Calculated properties

G0W0@r2SCAN run on As1 La1 S4 in #11 finished: theoretical G0W0 band gap = 2.78 eV
G0W0@r2SCAN run on tetragonal SrHfO3 in I4/mcm finished: theoretical G0W0 band gap = 6.42 eV; vs measured: SrHfO3 (cubic perovskite, Pm-3m): band gap = 6.1 eV
G0W0@r2SCAN run on diarsenic trioxide in #4 finished: theoretical G0W0 band gap = 5.68 eV; vs measured: As2O3 (phase not stated): band gap = 4.0 eV
G0W0@r2SCAN run on Na2CO3 in P63/mmc finished: theoretical G0W0 band gap = 7.22 eV
G0W0@r2SCAN run on terbium(III) arsenate in #141 (remark: 4f levels left out) finished: theoretical G0W0 band gap = 7.22 eV
G0W0@r2SCAN run on Cd1 Li2 Se4 Si1 in #121 finished: theoretical G0W0 band gap = 3.56 eV
G0W0@r2SCAN run on germanium monoselenide in #63 finished: theoretical G0W0 band gap = 0.75 eV; vs measured: GeSe (Pnma): band gap = 1.08 eV (powder, optical reflectance)
G0W0@r2SCAN run on Ga2 O7 Si2 in #14 finished: theoretical G0W0 band gap = 7.11 eV